{"compound": "BeZn4S5", "space_group": "R3m", "system": "Ga substitutional on Zn (site 1 of 4), 1/12 substitution", "method": "HISS", "theoretical widest gap near the Fermi level [eV]": 2.695, "theoretical gap between filled and empty levels [eV]": 0.676, "net spin moment of the cell [μB]": 1, "largest spin moment on one atom [μB]": 0.271}
{"compound": "Fe2P2O7", "space_group": "P21/c", "system": "neutral O vacancy (site 1 of 4), 44-atom cell", "method": "r2SCAN0", "remark": "doubtful", "theoretical widest gap near the Fermi level [eV]": 5.182}
{"compound": "FeAlF6", "space_group": "P-31c", "system": "neutral Fe-on-Al antisite, 48-atom cell", "method": "HSE", "remark": "doubtful: two programs disagree under PBEsol", "theoretical widest gap near the Fermi level [eV]": 4.760, "theoretical gap between filled and empty levels [eV]": 4.760, "net spin moment of the cell [μB]": 35}
{"compound": "Ba3NiO4", "space_group": "R-3c", "method": "rMS-RPBEl", "theoretical widest gap near the Fermi level [eV]": 1.062, "theoretical gap between filled and empty levels [eV]": 1.062}
{"compound": "K2Cr2O7", "space_group": "C2/c", "system": "S substitutional on Cr, 1/8 substitution", "method": "r2SCANh", "theoretical widest gap near the Fermi level [eV]": 3.669, "theoretical gap between filled and empty levels [eV]": 3.669}
{"compound": "BaAl4S7", "space_group": "Pmn21", "system": "Se substitutional on S (site 3 of 4), 1/14 substitution", "method": "r²SCAN", "theoretical widest gap near the Fermi level [eV]": 3.438, "theoretical gap between filled and empty levels [eV]": 3.438}
{"compound": "Sc2PbZrO6", "space_group": "R3", "system": "neutral O vacancy (site 1 of 2), 30-atom cell", "method": "r²SCAN", "theoretical widest gap near the Fermi level [eV]": 1.677, "theoretical gap between filled and empty levels [eV]": 1.252}
{"compound": "Rb2MgCdF6", "space_group": "Fm-3m", "system": "neutral F vacancy, 30-atom cell", "method": "HSE", "theoretical widest gap near the Fermi level [eV]": 4.484, "theoretical gap between filled and empty levels [eV]": 1.041, "net spin moment of the cell [μB]": 1, "largest spin moment on one atom [μB]": 0.179}
{"compound": "CsK2InCl6", "space_group": "R3", "system": "Sr substitutional on K (site 2 of 2), 1/6 substitution", "method": "GGA-PBEsol", "theoretical widest gap near the Fermi level [eV]": 2.397, "theoretical gap between filled and empty levels [eV]": 0.334}
{"compound": "ordered MgS0.25Te0.75", "space_group": "Pmm2", "system": "neutral vacancy on the S sublattice, periodic cell with 32 atoms", "method": "HSE", "theoretical widest gap near the Fermi level [eV]": 1.997, "theoretical gap between filled and empty levels [eV]": 1.997}
{"compound": "Ca2BiSbO6", "space_group": "R3", "system": "neutral Ca-on-Sb antisite defect, periodic cell with 40 atoms", "method": "GGA-PBEsol", "theoretical widest gap near the Fermi level [eV]": 1.466, "theoretical gap between filled and empty levels [eV]": 0.121}
{"compound": "ordered Rb0.8K0.2F", "space_group": "I4/m", "method": "DFT-LDA", "theoretical widest gap near the Fermi level [eV]": 5.389, "theoretical gap between filled and empty levels [eV]": 5.389}
{"compound": "BaTa6O16", "space_group": "Amm2", "system": "P substitutional on O (site 10 of 10), doped with 6.25% phosphorus", "method": "HSE", "theoretical widest gap near the Fermi level [eV]": 1.768, "theoretical gap between filled and empty levels [eV]": 1.768, "net spin moment of the cell [μB]": 1, "largest spin moment on one atom [μB]": 0.542}
{"compound": "kapellasite (H6Cu3ZnO6Cl2)", "system": "neutral vacancy on the O sublattice, periodic cell with 36 atoms", "method": "HSE", "remark": "doubtful", "theoretical widest gap near the Fermi level [eV]": 1.826}
{"compound": "Al6NP4As", "space_group": "Pm", "system": "neutral N-on-P antisite (site 1 of 4), 24-atom cell", "method": "HSE", "theoretical widest gap near the Fermi level [eV]": 0.798, "theoretical gap between filled and empty levels [eV]": 0.798}
{"compound": "PbCd2Te3", "space_group": "Pmn21", "system": "neutral Cd-on-Te antisite (next to 1 Cd and 3 Pb), 24-atom cell", "method": "HSE", "theoretical widest gap near the Fermi level [eV]": 0.883, "theoretical gap between filled and empty levels [eV]": 0.883}
{"compound": "CuH6N2Br", "space_group": "C2/c", "system": "Te substitutional on Br, doped with 25% tellurium", "method": "rVV10", "theoretical widest gap near the Fermi level [eV]": 1.615, "theoretical gap between filled and empty levels [eV]": 0.000}
{"compound": "K6CdTe4", "space_group": "P63mc", "system": "neutral vacancy on the K sublattice (9-fold site), periodic cell with 44 atoms", "method": "HSE", "theoretical widest gap near the Fermi level [eV]": 2.217, "net spin moment of the cell [μB]": 1, "largest spin moment on one atom [μB]": 0.099, "experiment": "undoped K6CdTe4 (P63mc): band gap 2.51 eV (powder, optical)"}
{"compound": "YTlSeTe", "space_group": "R3m", "system": "neutral vacancy on the Tl sublattice, periodic cell with 28 atoms", "method": "GAM", "theoretical widest gap near the Fermi level [eV]": 1.136, "theoretical gap between filled and empty levels [eV]": 0.000}
{"compound": "MgGa11B3N3P12", "space_group": "Cm", "method": "HSE", "theoretical widest gap near the Fermi level [eV]": 1.565, "theoretical gap between filled and empty levels [eV]": 0.000}
{"compound": "In2CrTeO8", "space_group": "Cmmm", "system": "Br substituting for O (next to 1 Cr), 1 in 16", "method": "r2SCANh", "remark": "doubtful", "theoretical widest gap near the Fermi level [eV]": 1.007, "theoretical gap between filled and empty levels [eV]": 1.007}
{"compound": "scheelite-type HfGeO4", "system": "Te substitutional on Hf, 1/4 substitution", "method": "HSE", "theoretical widest gap near the Fermi level [eV]": 4.763, "theoretical gap between filled and empty levels [eV]": 4.763}
{"compound": "ScInN2", "space_group": "P3m1", "method": "evGW@r2SCAN", "theoretical widest gap near the Fermi level [eV]": 2.117, "theoretical gap between filled and empty levels [eV]": 2.117}
{"compound": "SrSiO3", "space_group": "Pm-3m", "method": "MS0", "theoretical widest gap near the Fermi level [eV]": 3.571, "theoretical gap between filled and empty levels [eV]": 3.571}